Calculated properties

According to hybrid DFT (HSE06), Rh_Nb[0] in PdPtRhNb (space group No. 119) (32-atom cell) has a mean density of states in a window of roughly ±0.4 eV centred on EF of 0.502 states/eV per atom.
According to DFT (r2SCAN), the (11-20) surface of YPt2Al (space group R-3m) (8.7 Å film) has a surface energy σ of 1.5 J/m^2.
At the HSE06+D3 level, a 2D sheet of BiSb3Se4Te2 (space group No. 8) (1 layer) shows a cleavage energy of 0.2 J/m^2.
According to hybrid DFT (HSE06), the (010) surface of BaPbHgO2Br2 (space group Cm) (8.2 Å film) has a theoretical VBM–CBM gap of 3.9 eV.
According to SOGGA, In_Zn (site 1 of 5) in Zn5CdSSe5 (space group No. 156) (1 in 15) has a substitution energy of 1.4 eV.
At the HISS level, a 2D sheet of Sn3HfS5Se3 (space group No. 6) (2 layers) shows an electron effective mass m* of 0.31 mₑ.
According to HSEsol, the (10-11) surface of Pd2Ni2Zn3 (space group R-3m) (7.0 Å film) has a theoretical VBM–CBM gap of 0.0 eV.
At the PBEsol+U+D3(BJ) level, V_F[0] in CuMgNaF6 (space group No. 149) (27-atom cell) shows a net μ_spin per cell of 5 Bohr magnetons and a largest local spin magnetic moment μ_spin of 1.104 Bohr magnetons.
According to DFT (r2SCAN), V_Sr[0] in Pt3SrP (space group No. 12) (30-atom cell, from the pure elements) has a ΔEf of 3.9 eV.
According to BLYP, the (10-10) surface of ZnYMg (space group No. 189) (19.3 Å film) (remark: doubtful: it includes the strain energy of another functional's geometry) has a surface energy σ of 0.9 J/m^2.
According to revM11, PbCs2Cl6 (space group No. 147) (remark: doubtful) has a theoretical maximum bandgap in the neighbourhood of the Fermi energy of 7.484 eV.
At the r2SCAN+rVV10 level, the (001) surface of MnV10 (space group No. 12) (9.7 Å film) shows a mean density of states in a window of roughly ±0.2 eV centred on EF of 1.343 states/eV per atom.
According to SevenNet-0 (machine-learned potential), ordered ZnSnAs0.25P1.25Sb0.5 (space group No. 1) has a transverse elastic wave velocity in the polycrystal of 1.900 km/s and a Debye temperature ΘD from the average sound velocity of 216.0 K.
According to DFT (r2SCAN), Sc_Nb (next to 3 In, 12 Mn and 1 Nb) in InFeMn7Nb3 (space group No. 156) (1 in 9) has a cell length a of 4.752 Å, a lattice parameter c of 7.958 Å, a mean dopant–neighbour distance over the 16 closest atoms of 2.859 Å and a relative change in volume per atom of 0.440 %.
At the HISS level, the (110) surface of CaNiIn4 (space group Cmcm) (4.2 Å film) shows a theoretical VBM–CBM gap of 0.0 eV.
At the DFT (r2SCAN) level, Ag3Y2La (space group No. 123) shows a volume per atom of 25 A^3/atom.
At the DFT (r2SCAN) level, a neutral Ba vacancy (14-fold site) in Ba4BiTeO (space group P21/m) (28-atom cell, from the pure elements) shows a ΔEf of -0.2 eV.
At the SG4 level, the (001) surface of ordered Mg0.5Zn0.5S (space group No. 62) (20.6 Å film) shows an electron affinity χ of 3.4 eV.
According to DFT-PBEsol, MgCa3S3O (space group No. 38) has a theoretical VBM–CBM gap of 2.7 eV.
At the DFT-PBEsol level, URb2O4 (space group No. 139) shows a cell length a of 4.331 Å and a lattice parameter c of 13.90 Å. When it is measured, a = 4.345, c = 13.85 Å (tetragonal).
According to HSE06+D3(BJ), Sc_Ta (next to 3 S and 3 Se) in ordered HfTaS0.5Se3.5 (space group No. 156) (1 in 6) has a mean density of states in a window of roughly ±0.4 eV centred on EF of 0.273 states/eV per atom.
According to DFT-PBEsol, the (11-20) surface of AuMgBa2 (space group No. 160) (14.2 Å film) has a surface energy σ of 0.5 J/m^2.
According to hybrid DFT (HSE06), the (010) surface of ordered In0.6Al0.4P0.6Sb0.4 (space group No. 8) (4.2 Å film) has an E_vac − E_VBM of 5.7 eV.
At the rev-vdW-DF2 level, a sheet of ScGeBiTe4 (space group R3m) (2 layers) (remark: doubtful) shows an electron work function of 6.0 eV.
At the HSEsol level, V_Na[0] in a sheet of PdNa2Cl6 (36-atom cell) (remark: doubtful) shows an electron affinity χ of 8.3 eV.
At the AM05 level, the (010) surface of TiNbMoCo (space group Imm2) (6.4 Å film) shows a mean density of states in a window of roughly ±0.2 eV centred on EF of 1.355 states/eV per atom.
According to DFT (LDA), the (100) surface of GaPt2Zr2 (space group No. 15) (13.3 Å film) has an electron work function of 3.7 eV.
According to r2SCAN+rVV10, Sn_Br[0] in Sn3La5Br (space group No. 193) (36-atom cell) has a mean density of states in a window of roughly ±0.4 eV centred on EF of 0.783 states/eV per atom.
At the r2SCAN+D3(BJ)+SOC level, Pd_Au (8-fold site) in Au3NbZr4 (space group No. 123) (1 in 12) shows a mean density of states in a window of roughly ±0.4 eV centred on EF of 1.057 states/eV per atom.
According to DFT (r2SCAN), 3R-TiLiS2 has a cell length a of 3.465 Å and a lattice parameter c of 18.38 Å. In experiments on TiLiS2 (R-3m), a = 3.53, c = 18.075 Å (3-layer polytype, powder).
At the DFT (LDA) level, Sr3BaSb2O (space group No. 107) shows an elastic constant C33 of 66.29 GPa, an elastic constant C44 of 21.66 GPa, a νH of 0.248, a longitudinal acoustic velocity (polycrystalline average) of 3.949 km/s, a transverse elastic wave velocity in the polycrystal of 2.287 km/s and a Debye temperature ΘD from the average sound velocity of 243.0 K.
At the hybrid DFT (HSE06) level, Cu4C4N4Se3S (space group Cm) shows an average S nearest-neighbor distance of 1.659 Å and an average Se nearest-neighbor distance of 1.818 Å.